First-principles data

With RPBE, we obtain for the (112̄0) face of Al₂O₃ (No. 148) (9.6 Å thick film) a calculated smallest direct gap of 3.785 eV. Measurements on bulk Al2O3 (R-3c) find a band gap of 8.8 eV. With GGA-PBE, we obtain for Zr2PdZn (P4/mmm) a density of states within about 0.2 eV of the Fermi level of 0.813 states/eV per atom and a mean Fermi velocity of 3.542 10⁵ m/s. Calculations on a slab model of the (001) surface of Sr₂FeO₄ (≈12-Å-thick layer with the outermost Sr substituted by Cd, indices in the ordered crystal's lattice basis) with GGA-PBE yield a density of states within about 0.2 eV of the Fermi level of 0.263 states/eV per atom, a spin polarisation near the Fermi level of -49.00 % and a largest spin moment on one atom of 2.726 μB. Calculations on MoW₃Se₂Te₆ (No. 25) with GGA-PBE (remark: doubtful: it includes the strain energy of another functional's geometry) yield an energy of mixing from Mo2SeTe3 and W2SeTe3 in the Pmm2 structure of 4.617 meV/atom. Calculations on the (110) face of L10 AuCu (6.0 Å thick film) with RPBE (remark: doubtful) yield a density of states within about 0.2 eV of the Fermi level of 0.319 states/eV per atom. Calculations on In₃Al₂PAs₄ (No. 8) with WC yield a calculated widest gap near the Fermi level of 0.394 eV and a calculated gap between filled and empty levels of 0.394 eV. With GGA-PBE, we obtain for the (100) face of B₃N₂As (No. 44) (8.6 Å thick film) an electron affinity of 4.2 eV. With GGA-PBEsol, we obtain for neutral interstitial Rb in CsRbO₂ (No. 44) (periodic cell with 32 atoms) a largest shift of a host atom of 0.495 Å.